DFT results

At the revTPSS level, a sheet of LiSbSe2 (+2% biaxial strain in its plane) (remark: doubtful: the gap is so narrow that the bands may be crossed or inverted) shows a computed Eg^dir of 0.106 eV.
According to r²SCAN, SrPbTi2O6 in P4/mmm, no. 123 (uniaxially strained by -1% along [001]) has a computed Eg^dir of 2.354 eV.
In the lab, Al0.5Ga1.5O3 (alloy, monoclinic beta, C2/m) shows a band gap of 5.15 eV (film, XPS energy loss onset). At the HSE06@PBE level, AlGa3O6 in R3, no. 146 (+3% equibiaxial strain in (0001)) shows a computed Eg^dir of 4.027 eV.
According to PBE0@PBE, a sheet of HfZrS4 has a computed Eg^dir of 2.885 eV.
At the HSE06@PBE level, Mg4SeTe3 in P3m1, no. 156 (-1.5% equibiaxial strain in (0001)) shows a computed Eg^dir of 2.832 eV.
At the SCAN level, Mg4HfSiO8 in F-43m, no. 216 shows a computed Eg^dir of 5.276 eV.
At the GW (G0W0@PBEsol) level, GeSnSSe in R3m, no. 160 (remark: doubtful: the gap is so narrow that the bands may be crossed or inverted) shows a computed Eg^dir of 0.115 eV.
According to GW (G0W0@PBEsol), Ba2AlNbO6 in Fm-3m, no. 225 has a computed Eg^dir of 4.630 eV.
According to HSE06@PBE, Sr2ZnN2 in I4/mmm, no. 139 has a computed Eg^dir of 1.748 eV.
In experiments on InGaO3 (β-Ga2O3 type, C2/m), the band gap is 3.3 eV (approximate). According to GW (G0W0@PBE), InGaO3 in P63/mmc, no. 194 has a computed Eg^dir of 2.714 eV.
At the PBEsol+U level, BaSrHf2O6 in Pmm2, no. 25 shows a computed Eg^dir of 3.596 eV.
According to HSE06@PBE, PbGe2SiO8 in P3m1 has a computed Eg^dir of 3.124 eV.